Calculated properties

| crystal | space group | expt. | functional | cell volume per atom [Å3/atom] |
|---|---|---|---|---|
| Lu₂CdS₄ thiospinel | - | volume 23.41 Å³/atom (diffraction) | DFT-r2SCAN | 24.3 |
| Ag3 S4 Ta1 | #215 | - | DFT-HSE06 | 29.1 |
| Na2 O4 Se1 | #70 | volume 13.94 Å³/atom (diffraction) | DFT-HSE06 | 14.1 |
| W2Si | Fddd | - | DFT-r2SCAN | 14.4 |